{"formula": "orthorhombic CrCl2", "sg": "Pnnm", "xc": "GGA-PBE", "net magnetization [μ_B/atom]": 0.00}
{"formula": "orthorhombic CoFeO(PO4)", "sg": "Pnma", "xc": "r2SCAN+U", "average volume per atom [A^3/atom]": 11.0, "measured": "volume = 10.90 Å³/atom (diffraction)"}